{"compound": "PtSn2SSe5", "system": "2D sheet, +4.5% biaxial strain in its plane", "method": "PET-MAD-S 1.6+D3(BJ) (machine-learned potential)", "strain energy Es [meV atom⁻¹]": 44.77, "avg. in-plane σ2D (tension > 0) [N/m]": 3.584}
{"compound": "LiI", "space_group": "Fm-3m", "system": "-1% biaxial strain in the (001) plane", "measured": "unstrained LiI (Fm-3m): optical gap = 5.94 eV (lowest exciton peak)", "method": "HSE06@PBE", "theoretical smallest valence-to-conduction band gap at the same k-point [eV]": 5.494}
{"compound": "HfVS4", "system": "sheet, +1.6% uniaxial strain in its plane, at right angles to a shortest lattice vector, other dimensions held", "method": "PBEsol", "mean distance to the closest neighbouring atom [Å]": 2.405, "vertical distance between the top and bottom atoms [Å]": 2.936, "minimum first-shell coordination distance d_min of S [Å]": 2.379, "maximum first-shell bond length around sulfur [Å]": 2.516}
{"compound": "AlCu3", "space_group": "#47", "method": "WC", "electronic density of states near the Fermi level (within about 0.2 eV) [states/eV per atom]": 0.281, "avg. Fermi velocity vF [10⁵ m/s]": 10.20}
{"compound": "SnPb5", "space_group": "I-4m2", "system": "at 1 GPa", "method": "PBE", "electronic density of states near the Fermi level (within about 0.2 eV) [states/eV per atom]": 0.199}
{"compound": "Al2CoRu", "space_group": "#225", "system": "-0.8% uniaxial strain along [111]", "method": "PBE", "electronic density of states near the Fermi level (within about 0.2 eV) [states/eV per atom]": 0.514, "avg. Fermi velocity vF [10⁵ m/s]": 4.684, "strain energy Es [meV atom⁻¹]": 0.778, "uniaxial tensile stress (negative in compression) [GPa]": -2.510}
{"compound": "SnGeSe4", "space_group": "#164", "system": "+1.5% shear strain between [0001] and [1-100]", "method": "r²SCAN+rVV10", "theoretical band-gap energy [eV]": 0.00}
{"compound": "InB2N3", "space_group": "#156", "system": "-2.4% uniaxial strain along [0001]", "method": "PBEsol", "cell length a [Å]": 2.865, "lattice constant c [Å]": 14.44, "density [g cm⁻³]": 5.776, "mean distance to the closest neighbouring atom [Å]": 1.606, "minimum first-shell coordination distance d_min of B [Å]": 1.446, "maximum first-shell bond length around boron [Å]": 1.727}
{"compound": "Ni2FeO4", "space_group": "#227", "system": "+1% biaxial strain in the (001) plane", "method": "WC", "remark": "doubtful", "mean atomic volume [Å3/atom]": 9.2}
{"compound": "InBSb2", "space_group": "R3m", "system": "at 3 GPa", "method": "PBEsol", "mean atomic volume [Å3/atom]": 24.2}
{"compound": "ScHf5", "space_group": "P-62m", "method": "r²SCAN", "electronic density of states near the Fermi level (within about 0.2 eV) [states/eV per atom]": 0.627}
{"compound": "AgZn3SbO6", "space_group": "R-3c", "method": "PBE", "mean atomic volume [Å3/atom]": 13.3}